{"formula": "1T-PtSe2", "case": "-2.25% biaxial strain in the (0001) plane", "xc": "LDA", "remark": "without LO-TO splitting", "highest Γ-point phonon frequency [1/cm]": 228}
{"formula": "L12 TaIr3", "sg": "Pm-3m", "case": "+1.5% biaxial strain in the (001) plane", "xc": "r²SCAN", "remark": "without LO-TO splitting", "highest Γ-point phonon frequency [1/cm]": 174}
{"formula": "cubic PbTiO3", "sg": "Pm-3m", "case": "at 2.5 GPa", "xc": "CHGNet 0.3.0 (machine-learned potential)", "remark": "without LO-TO splitting", "highest Γ-point phonon frequency [1/cm]": 415, "experimental value": "PbTiO3 (tetragonal perovskite, P4mm) at ambient pressure: highest zone-centre phonon 626.8 cm⁻¹ (ceramic, 300 K, unpolarised Raman)"}
{"formula": "SnSi2Ge3", "sg": "I-4m2", "xc": "LDA", "remark": "without LO-TO splitting", "highest Γ-point phonon frequency [1/cm]": 391}
{"formula": "monoclinic LaYTa2O8", "sg": "C2", "xc": "GGA-PBE", "remark": "without LO-TO splitting", "highest Γ-point phonon frequency [1/cm]": 785}
{"formula": "HfN", "sg": "Fm-3m", "case": "at 9 GPa", "xc": "GGA-PBEsol", "remark": "without LO-TO splitting", "highest Γ-point phonon frequency [1/cm]": 532}
{"formula": "rhombohedral ZnSnN2", "sg": "R3m", "case": "on the lattice of ZnGeN2", "xc": "PET-OMAD-S (machine-learned potential)", "remark": "without LO-TO splitting", "highest Γ-point phonon frequency [1/cm]": 734}
{"formula": "B4NP3", "sg": "R3m", "xc": "PET-MAD-S 1.6 (machine-learned potential)", "remark": "without LO-TO splitting", "highest Γ-point phonon frequency [1/cm]": 1012}
{"formula": "BaFe2P2Br2", "sg": "C2/m", "xc": "MACE-MPA-0 (machine-learned potential)", "remark": "without LO-TO splitting", "highest Γ-point phonon frequency [1/cm]": 392}
{"formula": "monoclinic Al2GeSiO7", "sg": "Cm", "xc": "SevenNet-0 (machine-learned potential)", "remark": "without LO-TO splitting", "highest Γ-point phonon frequency [1/cm]": 1082}
{"formula": "tetragonal ordered Hf0.5Zr0.5S2", "sg": "P-4m2", "xc": "GGA-PBE", "remark": "without LO-TO splitting", "highest Γ-point phonon frequency [1/cm]": 368}
{"formula": "cubic ScN", "xc": "GGA-PBE", "remark": "without LO-TO splitting", "highest Γ-point phonon frequency [1/cm]": 283, "experimental value": "ScN (Fm-3m): highest zone-centre phonon 340.7 cm⁻¹ (film, spectroscopic ellipsometry)"}
{"formula": "B1 NaCl", "case": "+2% uniaxial strain along [001]", "xc": "LDA", "remark": "doubtful; without LO-TO splitting", "highest Γ-point phonon frequency [1/cm]": 204, "experimental value": "NaCl (Fm-3m): highest zone-centre phonon 164 cm⁻¹ (film, far-infrared transmission)"}
{"formula": "Ti3Pt3GeSi2", "sg": "P-6", "xc": "SevenNet-0 (machine-learned potential)", "remark": "without LO-TO splitting", "highest Γ-point phonon frequency [1/cm]": 366}
{"formula": "hexagonal CuO", "sg": "P6_3mc", "xc": "vdW-DF-C09", "remark": "without LO-TO splitting", "highest Γ-point phonon frequency [1/cm]": 517, "experimental value": "CuO (monoclinic tenorite, C2/c): highest zone-centre phonon 633.5 cm⁻¹ (powder, in situ Raman)"}
{"formula": "RuAl2", "sg": "I4/mmm", "case": "at 5 GPa", "xc": "PET-OMat-S (machine-learned potential)", "remark": "without LO-TO splitting", "highest Γ-point phonon frequency [1/cm]": 450}